HSE06 hybrid DFT predicts that xenotime-type lanthanum orthophosphate has a theoretical Eg^dir of 7.29 eV. In the lab, LaPO4 (P21/c) shows an optical gap of 8.0 eV (host exciton creation energy near 10 K).
HSE06 hybrid DFT gives KAs₄O₆Cl (space group P6/mmm) a theoretical Eg^dir of 4.67 eV.
HSE06 hybrid DFT predicts that sodium hexafluoroplatinate(IV) (space group P321) has a theoretical Eg^dir of 5.06 eV.
HSE06 hybrid DFT gives SrCu2GeSe4 (space group Ama2) a theoretical Eg^dir of 1.86 eV.
HSE06 hybrid DFT predicts that SrCaNF (space group F-43m) has a theoretical Eg^dir of 2.63 eV.
r2SCAN+rVV10 gives KNa₂BP₂ (space group I4/mmm) a theoretical Eg^dir of 2.15 eV.
HSE06 hybrid DFT predicts that sodium potassium niobate (space group R3) has a theoretical Eg^dir of 3.77 eV.
HSE06 hybrid DFT gives Bi₂HgSe₂Br₄ (space group C2/m) a theoretical Eg^dir of 2.28 eV.
HSE06 hybrid DFT gives Ba₃Hf₃O₆(BO₃)₂ (space group P-62m) a theoretical Eg^dir of 5.45 eV.
r2SCAN+rVV10 predicts that boron monosulfide (space group I4/m) has a theoretical Eg^dir of 2.57 eV.
HSE06 hybrid DFT gives Na₂ZnTe₂ (space group Ibam) a theoretical Eg^dir of 2.86 eV.
HSE06 hybrid DFT predicts that B3AsSe3S3 (space group Pa-3) has a theoretical Eg^dir of 3.16 eV.
HSE06 hybrid DFT predicts that thulium oxide iodide (space group P4/nmm) (remark: 4f levels left out) has a theoretical Eg^dir of 4.59 eV.
HSE06 hybrid DFT gives lithia (space group Fm-3m) a theoretical Eg^dir of 7.19 eV, a mass per unit volume of 2.08 g/cc and an energy above the convex hull of competing phases of -710 meV atom⁻¹. Experimentally, Li2O (Fm-3m) has a density of 2.01 g/cm³ (fluorite, X-ray).
r2SCAN meta-GGA predicts that K₂PbSnO₃ (space group P2₁) has a theoretical Eg^dir of 1.85 eV.
HSE06 hybrid DFT predicts that SrBrCl (space group P-62m) has a theoretical Eg^dir of 5.63 eV.
r2SCAN+U predicts that Ni₃MnO₄ (space group C2/m) has a theoretical Eg^dir of 2.75 eV.
HSE06 hybrid DFT gives Ba₂GaGeN (space group P2₁/m) a theoretical Eg^dir of 0.81 eV, a mass per unit volume of 5.30 g/cc and an energy above the convex hull of competing phases of -39 meV atom⁻¹.
HSE06 hybrid DFT gives KInCl₃ (space group R-3) a theoretical Eg^dir of 3.61 eV.
HSE06 hybrid DFT gives NbW₂HSe₆ (space group Cm) a theoretical Eg^dir of 1.32 eV.
HSE06+D3 gives LiZn₄AsSe₃ (space group P6₃mc) a theoretical Eg^dir of 2.04 eV, a mass per unit volume of 5.25 g/cc and an energy above the convex hull of competing phases of 63 meV atom⁻¹.
GGA-PBE predicts that NaLiW₂N₂F₈ (space group P1) has a theoretical Eg^dir of 2.44 eV.
HSE06 hybrid DFT predicts that Al2N3H3 (space group Imm2) has a theoretical Eg^dir of 3.01 eV, a mass per unit volume of 2.27 g/cc and an energy above the convex hull of competing phases of 104 meV atom⁻¹.
HSE06 hybrid DFT predicts that rock-salt MnO (space group Fm-3m) has a theoretical Eg^dir of 3.66 eV.